When unstrained ScFe2 (Fd-3m) is measured, the volume is 14.53 Å³/atom (diffraction). When C14 ScFe2 (biaxially strained by -3% in the (10-10) plane) is calculated with PBEsol, the atomic volume is 12.8 Å^3/atom. When NbMoCu6 (space group P-6m2, No. 187) (4 GPa) is calculated with PBEsol, the atomic volume is 12.5 Å^3/atom. We ran PBEsol on HgZnSSe (space group R3m) (-3.6% uniaxial strain along [0001]) and found that its atomic volume is 23.6 Å^3/atom. We ran r²SCAN on PbMoO3 (space group Pm-3m, No. 221) (20 GPa) and found that its atomic volume is 11.8 Å^3/atom. When ordered HfW0.5Mo1.5N3 (space group P3m1, No. 156) (+0.8% uniaxial deformation along [0001]) is calculated with PET-OMAD-S (machine-learned potential), the atomic volume is 10.5 Å^3/atom. We ran PBE on HfWN2 (space group P-6, No. 174) (biaxially strained by +0.8% in the (0001) plane) and found that its atomic volume is 11.8 Å^3/atom. We ran MACE-MPA-0 (machine-learned potential) on ScInGa2O6 (space group R3, No. 146) (3 GPa) and found that its atomic volume is 11.0 Å^3/atom. When Sn2FeH6 (space group Fm-3m) is calculated with PBE, the atomic volume is 10.4 Å^3/atom.